1. SnGeO3 in R3, No. 146: LDA (remark: doubtful: it includes the strain energy of another functional's geometry) E_f -1.75 eV atom⁻¹
2. KSeO2F in P21/m, No. 11, +1.6% uniaxial strain along [100], other dimensions held: HSE06 computed bandgap energy 5.22 eV
3. Hg2MnZnS2Se2 in P1, +1.5% biaxial strain in the (001) plane: PBEsol+DMFT maximum long-time d-shell magnetic moment in the paramagnetic phase 4.800 μ_B, largest instantaneous d-electron local moment 4.821 μ_B
4. Sn3S2Se4 in P3m1, No. 156: rVV10 E_f -0.36 eV atom⁻¹
5. Ta5Pt2 in I4/mmm: HISS computed bandgap energy 0.00 eV
6. karelianite (V2O3): optB88-vdW+U density of states N(E) averaged over approximately E_F ± 0.2 eV 0.139 states/eV per atom, degree of spin polarisation around E_F 100 %, largest single-site spin moment (m_max) 1.922 μ_B; vs observed: ordered moment 1.2 μB (for V)
7. ordered MgSe0.5Te0.5 in P3m1, No. 156, at 1.5 GPa: r2SCAN frequency of the lowest Γ-point optical mode (negative values denote imaginary frequencies) 48.34 cm-1, mean phonon thermal conductivity κ_ph at a temperature of 300 K 11.13 W/m-K, in-plane (⊥ c) lattice thermal conductivity at room temperature 11.94 W/m-K, lattice thermal conductivity κ_L along c at room temperature 9.513 W/m-K, average lattice thermal conductivity of the isotopically pure crystal at room temperature 11.74 W/m-K
8. delafossite InAgO2, +2.4% uniaxial strain along [1-100]: PBEsol cell volume per atom 14.8 A^3/atom; vs observed: unstrained InAgO2 (R-3m): volume 14.63 Å³/atom (diffraction)
9. Ga2Ir2YMg in P-3m1, No. 164: MACE-MPA-0 (machine-learned potential) single-crystal elastic constant C44 38.55 GPa, polycrystalline Poisson's ratio ν (Hill average) 0.323, isotropic aggregate V_P 3.878 km/s, polycrystalline shear wave velocity 1.984 km/s, Debye characteristic temperature from elastic data 252.7 K
10. CdB2GeO6 in R-3: GAM computed direct band gap 4.093 eV
11. B3 BeS, -3% biaxial strain in the (001) plane: HSE06 computed bandgap energy 3.83 eV; vs observed: unstrained BeS (F-43m): band gap 5.5 eV
12. Ti5Cr in P4/mmm: r2SCAN+rVV10 E_f 0.12 eV atom⁻¹